1. TiGe (space group P-6m2): r2SCAN N(E) within ~0.2 eV of E_F 0.448 states/eV per atom, spin polarization P close to the Fermi level 78.96 %, largest local spin magnetic moment μ_spin 1.042 Bohr magnetons
2. Ti3Al5 (space group Pmm2): PBEsol V/N 16 Å3/atom
3. A15 Ta3Au (space group Pm-3n): WC V/N 17 Å3/atom; vs expt.: volume = 17.78 Å³/atom (diffraction)
4. SrCaNBr (space group R3m): r2SCAN E_f -1.6 eV per atom
5. Nb2IrPd (space group P4/mmm): SevenNet-0 (machine-learned potential) incompressibility 208 GPa
6. CsNa2BiBr6 (space group R3), (0001) biaxial strain, ε = +2.4%: WC strain-induced change in total energy 2.521 meV per atom, mean biaxial stress (tension positive) 0.455 GPa
7. Ta2Ru2CN3 (space group Pmm2): HSE12s calculated E_g 0.0 eV
8. WP (space group P63/mmc), started as NiAs type: PBEsol N(E) within ~0.2 eV of E_F 0.369 states/eV per atom, average Fermi velocity 7.022 10⁵ m/s, directionally averaged bare plasma frequency 6.082 eV, Drude ħω_p (ab-plane component) 5.411 eV, Drude ħω_p (c-axis component) 7.240 eV, direction-averaged resistivity scaling figure of merit (ρ_0λ) 10.16 10⁻¹⁶ Ω m²
9. BaAg2GeSSe3 (space group P1), -1% [100] uniaxial strain: evGW0@r²SCAN calculated E_g 1.4 eV
10. Cd3AlGa2Sb3Te3 (space group Cm): r2SCAN V/N 32 Å3/atom
11. Ba2SrGa2 (space group P-3m1): PBEsol electrical resistivity at 300 K 103 uOhm cm
12. disilver trioxide (space group Fdd2), +3% [001] uniaxial strain: PBEsol (remark: without LO-TO splitting) maximum zone-center phonon frequency (no LO-TO splitting) 576 cm-1
13. CdHf3N4 (space group Pm-3m): r2SCAN E_f -1.3 eV per atom
14. V2MnRu2Ir (space group I4/mmm): PBEsol+SOC (remark: not the ground state) magnetic moment 0.8 Bohr magnetons per atom
15. WC-type niobium mononitride (space group P-6m2), (10-10) biaxial strain, ε = -1%: PET-OMat-S (machine-learned potential) V/N 11 Å3/atom; vs expt.: unstrained NbN (P-6m2): volume = 10.44 Å³/atom (diffraction)
16. C2BrNO (space group P-1): SevenNet-l3i5+D3(BJ) (machine-learned potential) incompressibility 8 GPa